DFT results

We ran r²SCAN on Pb3Sn2S2Se3 (R3m) and found that its cell volume per atom is 27.5 A^3/atom.
We ran r²SCAN on CdCs$_2$F$_6$K (C2/m) (remark: doubtful) and found that its cell volume per atom is 20.0 A^3/atom.
We ran MACE-MPA-0 (machine-learned potential) on ClN$_3$Pb (P2$_1$/m) and found that its cell volume per atom is 19.2 A^3/atom.
In the lab, Cl3I (P-1) at ambient pressure shows a volume of 30.47 Å³/atom (diffraction). When Cl$_3$I (P-1) (at 6 GPa) is calculated with PET-OMAD-S+D3(BJ) (machine-learned potential), the cell volume per atom is 22.3 A^3/atom.
We ran GAM on Al$_3$Co$_2$Si (Pn-3m) and found that its cell volume per atom is 14.0 A^3/atom.
We ran PBEsol on ordered Sn$_{0.5}$Ge$_{2.5}$N$_4$ (Pm) and found that its cell volume per atom is 13.0 A^3/atom.
Measurements on InLaO3 (Pnma) find a volume of 13.97 Å³/atom (295 K, diffraction). We ran PBEsol on orthorhombic InLaO$_3$ and found that its cell volume per atom is 13.9 A^3/atom.
When BrCsIK (R3m) (+1% uniaxial strain along [0001]) is calculated with PBEsol+D3, the cell volume per atom is 42.6 A^3/atom.
When half-Heusler MgPtSb (F-43m) (-1% biaxial strain in the (110) plane) is calculated with PET-OMat-S (machine-learned potential), the cell volume per atom is 21.2 A^3/atom.
When SrNi2Al9 (P6/mmm) is calculated with PBEsol, the cell volume per atom is 17.4 A^3/atom.
When As$_3$In$_6$NP$_2$ (P3m1) (-1% biaxial strain in the (0001) plane) is calculated with GFN1-xTB (tight binding), the cell volume per atom is 25.1 A^3/atom.
When LN-type O$_3$SnZn (+1% biaxial strain in the (11-20) plane) is calculated with rigid-ion Morse (force field), the cell volume per atom is 11.2 A^3/atom.